First-principles data

hafnium aluminum nitride (Hf6AlN) [R-3] by PET-OMAD-S (machine-learned potential) => formation enthalpy -0.56 eV atom⁻¹
Ta8V intermetallic [I4/mmm], (110) slab, 13.8 Å thick film by HSE06 => DOS near E_F (about ±0.2 eV) 1.057 states/eV per atom
lead copper fluoride (PbCuF4) [C2/m], (100) slab, 11.7 Å thick film by HSE06 => maximum site-projected spin moment 0.799 μ_B
TiNiCu2 intermetallic, film, in (001) orientation,, ~10 Å slab cut parallel to {001} of the tetragonal parent structure, with Ag occupying the outermost Cu sites by optB86b-vdW => DOS near E_F (about ±0.2 eV) 0.632 states/eV per atom
TiRuAgAl intermetallic [I-4m2] by r2SCAN => DOS near E_F (about ±0.2 eV) 0.661 states/eV per atom, Fermi velocity averaged over the Fermi surface 3.560 10⁵ m/s
Pt5Ni4 [C2/m], (001) surface, 22.7 Å film by r2SCAN => DOS near E_F (about ±0.2 eV) 1.052 states/eV per atom, spin polarization near E_F -57.25 %, maximum site-projected spin moment 1.019 μ_B
Y2Pd2Al intermetallic [P4/mbm], (100) slab, 11.1 Å thick film by optB88-vdW => DOS near E_F (about ±0.2 eV) 0.670 states/eV per atom
barium gadolinium palladium oxide (BaGd2PdO5) [P4/mbm], (101) slab, 6.5 Å thick film by PBEsol => maximum site-projected spin moment 6.852 μ_B
calcium nickel silicide (CaNi4Si6) [I-42m] by r2SCAN+rVV10 => formation enthalpy -0.37 eV atom⁻¹
cadmium iron sulfide (Cd25Fe2S27) [I4mm], middle one of the dopant pairs by PBEsol (remark: doubtful: the moment doesn't fit the electron count, so bands are partly filled on this k-mesh) => theoretical energy gap between occupied and unoccupied states 0.000 eV
Mg4YAg intermetallic [Pmma] by r2SCAN+SOC => theoretical bandgap 0.00 eV
orthorhombic MgGeN2 [Pna2_1] by GW (G₀W₀@r2SCAN) => theoretical largest eigenvalue gap in the neighborhood of the Fermi level 4.436 eV, theoretical energy gap between occupied and unoccupied states 4.436 eV; vs experiment: MgGeN2 (Pna21): band gap 4.28 eV (film, optical transmittance)